Simulation summary

| crystal | space group | case | functional | remark | result | experiment |
|---|---|---|---|---|---|---|
| KNbO3 | P4mm | -4.5% uniaxial strain along [001] | r²SCAN | - | lowest optical phonon at the zone centre (negative if imaginary) -235.4 cm⁻¹ | - |
| MnTiNbAu | P4mm | - | PET-OMat-S (machine-learned potential) | without LO-TO splitting | highest zone-center phonon 234 cm⁻¹ | - |
| GaBiO4 | Cmmm | - | HISS | - | volume 11.3 Å³ per atom | - |
| TaVMoRu | P4mm | - | LDA | - | volume 14.5 Å³ per atom | - |
| IrB | Cmcm | - | r²SCAN | - | volume 10.4 Å³ per atom | - |
| Ba2TiGeO6 | Fm-3m | - | LDA | - | lowest optical phonon at the zone centre (negative if imaginary) 143.4 cm⁻¹ | - |
| Ta2MoN3 | R32 | +2% uniaxial strain along [0001] | r²SCAN | - | mean transverse strain -0.453 % | - |
| CsInBiH | P3m1 | - | r²SCAN | - | formation energy -0.36 eV per atom | - |
| BaSrGa4O8 | F-43m | - | LMBJ | - | electron effective mass 0.41 electron masses | - |
| B7As2Sb5 | R3m | - | MACE-MPA-0+D3(BJ) (machine-learned potential) | - | bulk modulus 132 GPa | - |
| Ti2SiGeTe2 | P-4m2 | - | LDA | - | density of states within about 0.4 eV of the Fermi level 0.340 states/eV per atom | - |
| Cd2ZnSe2Te | I-4m2 | - | LDA | - | elastic constant C13 49.85 GPa; elastic constant C33 72.44 GPa; elastic constant C44 24.93 GPa; Poisson's ratio (Hill average) 0.352; longitudinal speed of sound in a polycrystal 3.729 km/s; transverse speed of sound in a polycrystal 1.784 km/s | - |
| antiperovskite Cr3PtN | - | - | HSE06 | not the ground state; doubtful; without LO-TO splitting | highest zone-center phonon 722 cm⁻¹ | - |
| Mg6Ga2N | Fm-3m | - | HSE06 | - | calculated band gap 0.00 eV | - |
| Zr2TeSe3Cl4 | Cm | - | r2SCAN+D3(BJ) | - | calculated band gap 1.03 eV | - |
| In3GaP3As | Amm2 | +3% biaxial strain in the (001) plane, other dimensions held | HSE06 | - | lowest optical phonon at the zone centre (negative if imaginary) 58.73 cm⁻¹ | - |
| Sc2ZnAl | P4/mmm | - | r2SCAN+D3(BJ) | - | formation energy -0.48 eV per atom | - |
| TaRu2Al | I-4m2 | - | MACE-MPA-0 (machine-learned potential) | doubtful: the cell is unstable against strain in DFT | elastic constant C11 200.6 GPa; elastic constant C12 293.0 GPa; elastic constant C13 178.9 GPa; elastic constant C33 325.6 GPa; elastic constant C44 40.08 GPa | - |
| 2H-GaP | - | +1.5% biaxial strain in the (11-20) plane | LDA | - | energy relative to the unstrained cell 5.325 meV/atom; mean in-plane stress, positive in tension 2.820 GPa | - |
| PbGe2Si5 | P3m1 | - | LDA | - | formation energy 0.14 eV per atom | - |
| LiPr2O3H | Immm | - | PBEsol | - | density of states within about 0.2 eV of the Fermi level 2.098 states/eV per atom; spin polarisation near the Fermi level 99.53 %; largest spin moment on one atom 1.830 μB | - |
| SrNiCuGa | R3m | - | HSE03 | without LO-TO splitting | highest zone-center phonon 225 cm⁻¹ | - |
| Zr4CuZn | P4/mmm | - | r2SCAN+SOC | - | density of states within about 0.2 eV of the Fermi level 0.813 states/eV per atom | - |
| CrAu4 | C2/m | +4.5% biaxial strain in the (001) plane | LDA | - | density of states within about 0.4 eV of the Fermi level 0.550 states/eV per atom; largest spin moment on one atom 3.427 μB | unstrained CrAu4 (Au4X structure, I4/m): ordered moment = 3.2 μB (for Cr, literature magnetic measurement) |